formula	symmetry	system	observed	functional	remark	result
AuAg3La2Si4	C222, #21	-	-	r2SCAN	-	lowest optical phonon at the zone centre (negative if imaginary) 70.92 cm⁻¹
dimagnesium silicate	I-42d, #122	-	Mg2SiO4 (Pnma): volume = 10.37 Å³/atom (295 K, diffraction)	PBEsol	-	volume 11 Å³ per atom
Ga2Se5	I4/m, #87	-	-	HSE06	doubtful	hole mass (harmonic mean over directions) 0.610 m_e
ZnAgSH	R-3m, #166	-	-	MS0	-	volume 16 Å³ per atom
dimercury diiodide	I4/mmm, #139	-	highest zone-centre phonon = 194 cm⁻¹ (Raman and infrared spectroscopy)	rVV10	without LO-TO splitting	highest zone-center phonon frequency 192 cm⁻¹
Fe3Pt	R-3m, #166	-	Fe3Pt (Cu3Au type, Pm-3m): ordered moment = 2.7 μB (for Fe, 4.2 K, atomically ordered)	HSE06	-	density of states within about 0.2 eV of the Fermi level 0.328 states/eV per atom; spin polarisation near the Fermi level -23.19 %; largest spin moment on one atom 3.313 μB
TiHf2N2	R3m, #160	-	-	r2SCAN	-	formation energy -1.4 eV per atom
Rh2SrGeP	I4mm, #107	-	-	HSE06	-	density of states within about 0.2 eV of the Fermi level 0.295 states/eV per atom
GaAlIn2N3Sb	Pm, #6	-	-	r2SCAN	-	density of states within about 0.4 eV of the Fermi level 0.119 states/eV per atom; highest zone-centre vibration of the computed cell 728.9 cm⁻¹; energy of mixing from In2Ga2N3Sb and In2Al2N3Sb in the Pm structure 13.59 meV/atom
TlCaO6Br	P312, #149	-	-	MACE-MPA-0 (machine-learned potential)	without LO-TO splitting	highest zone-center phonon frequency 559 cm⁻¹
CuIr	P4/nmm, #129	-	-	HSE06	doubtful: it includes the strain energy of another functional's geometry	formation energy 0.1 eV per atom
AlNiH6	R-3, #148	-	-	HSE06	-	formation energy 0.1 eV per atom
Rh3YP	I4mm, #107	-	-	r2SCAN	-	formation energy -1.0 eV per atom
magnesium germanium diarsenide	I-42d, #122	under 2 GPa pressure	-	rev-vdW-DF2	-	calculated band gap 0.6 eV
GaMg2AuO4	I-42m, #121	-	-	HSE06	-	volume 13 Å³ per atom
ZnAg2GeS2Te2	Fmm2, #42	-	-	r2SCAN+SOC	doubtful: it includes the strain energy of another functional's geometry	formation energy -0.3 eV per atom
Rh3Cu2In	P4/mmm	-	-	MS-PBEl	-	density of states within about 0.2 eV of the Fermi level 0.917 states/eV per atom; spin polarisation near the Fermi level -26.24 %; largest spin moment on one atom 0.727 μB
In2CF2	P-3m1, #164	-	-	PBEsol	-	volume 13 Å³ per atom
TaRhCoCu	F-43m	-	-	PBEsol+SOC	-	calculated band gap 0.0 eV
zirconium monotelluride	Fm-3m, #225	-	-	HSE06	doubtful: it includes the strain energy of another functional's geometry	energy relative to the P-6m2 structure 506.4 meV/atom
Sr2AsI	R-3m, #166	+1.5% [1-100] uniaxial strain	-	HSE06	without LO-TO splitting	highest zone-center phonon frequency 152 cm⁻¹
CsCl-type FeCo	-	(111) biaxial strain, ε = -2%	unstrained FeCo (CuZn type, Pm-3m): saturation moment per atom = 2.35 μB (0 K, ordered state)	PBEsol	-	net magnetic moment 2.2 μB per atom
GaZnSrN	P4/nmm, #129	-	-	PET-MAD-S 1.6 (machine-learned potential)	-	formation energy -0.6 eV per atom
W2Ti2N3	I4/mmm, #139	-	-	PBEsol	without LO-TO splitting	highest zone-center phonon frequency 708 cm⁻¹